DFT results

Ca2MnPt4Ga3 (space group P-4m2), neutral N interstitial, 30-atom cell by HSE06 (remark: doubtful: the result may have an error that comes from the set-up or the analysis) → largest spin moment on one atom 4.291 μB
stannite-type copper zinc germanium sulfide, Si_Cu, 1 out of 10 by optB88-vdW (remark: doubtful: it includes the strain energy of another functional's geometry) → substitution energy 1.73 eV
AlMnNi6 (space group P4/mmm, No. 123) by r²SCAN → net magnetic moment 0.80 μB per atom [expt.: Mn0.5Al0.5Ni3 (alloy, Pm-3m): saturation moment per atom = 0.465 μB (Spontaneous magnetisation extrapolated to 0 K)]
Mg2Hg3SSe4 (space group Cm) by r²SCAN → median energy of the optical transitions 4.162 eV
CuCoCr4S8 (space group F-43m), neutral Cr vacancy, 28-atom cell by HISS → net spin moment of the cell 22 μB, largest spin moment on one atom 3.012 μB
InAl2Sb3 (space group C2), (100) surface, 6.7 Å film by r²SCAN → surface energy 0.59 J/m²
Mg6YSc3Co4 (space group Cm) by r²SCAN → volume 19.7 Å³ per atom
Ga3N2P(100) slab (space group C2, No. 5), 15.2 Å thin film by PBEsol → surface energy 0.98 J/m²
Hf3Zn3N (space group Fd-3m), B substituting for N, 1 in 4 by N12 (remark: doubtful: it includes the strain energy of another functional's geometry) → substitution energy 2.14 eV
MnSb2Sr (space group P4/nmm, No. 129), Cd_Sb (8-fold site), 1 out of 16 by r²SCAN (remark: not the ground state; doubtful) → substitution energy 0.50 eV
C2SiTi(110) slab (space group Pmc2_1, No. 26), 11.4 Å thin film by PET-MAD-S 1.6 (machine-learned potential) → surface energy 2.08 J/m²
Ca8As5S (space group I-4) by HSE06 → density of states within about 0.4 eV of the Fermi level 0.406 states/eV per atom
AsIn6Sb5 (space group P4mm, No. 99), V_Sb (q = 0) (site 1 of 5), 24-atom simulation cell, with respect to the elemental phases by rMS-RPBEl (remark: doubtful: it includes the strain energy of another functional's geometry) → formation energy 0.57 eV
IrMgNiSc(110) slab (space group F-43m, No. 216), 11.0 Å thin film by r²SCAN → work function 3.97 eV
BiCa4OPt (space group I4mm, No. 107), Ca_Bi (q = 0), 35-atom simulation cell by BEEF-vdW → density of states within about 0.4 eV of the Fermi level 0.443 states/eV per atom
wolframite-type magnesium molybdate, Zr_Mg, 1 out of 4 by r²SCAN → lattice constant a 4.757 Å, lattice constant b 5.672 Å, lattice constant c 4.964 Å, mean distance from the doped site to its 6 nearest neighbours 2.111 Å, change in volume per atom 2.484 %
Mo6NbW (space group P4/mmm, No. 123), V_Nb (q = 0), 32-atom simulation cell by r²SCAN → mean outward shift of the defect site's first shell of neighbours -0.034 Å, largest shift of a host atom 0.040 Å
CaGaRuSr (space group Pm, No. 6) by r2SCAN+D3(BJ)-ATM (remark: doubtful: it includes the strain energy of another functional's geometry) → energy of mixing from Sr2RuGa and Ca2RuGa in the R3m structure 5.151 meV/atom
Mo5TiV6(010) slab (space group Cmmm, No. 65), 19.4 Å thin film by HSEsol → calculated band gap 0.00 eV
Cu2I3Rb (space group Pnma, No. 62), Cs_Rb, 1 out of 8 by r²SCAN → calculated widest gap near the Fermi level 2.594 eV, calculated gap between filled and empty levels 2.594 eV
PbSn2HgTe4 (space group P2/m), neutral Pb-on-Hg antisite, 32-atom cell, from the pure elements by r²SCAN → formation energy -0.90 eV
NbRu3Si2 (space group P4/mmm, No. 123) by r2SCAN-L (remark: doubtful) → density of states within about 0.4 eV of the Fermi level 0.545 states/eV per atom
Cu8Mg3Sr (space group P3m1, No. 156), Cd_Mg (next to 12 Cu and 4 Mg), 1 out of 9 by mBEEF → density of states within about 0.4 eV of the Fermi level 0.325 states/eV per atom
Ga2O7Ti2(010) slab (space group P2_1/c, No. 14), 9.8 Å thin film by r²SCAN → ionization potential 7.54 eV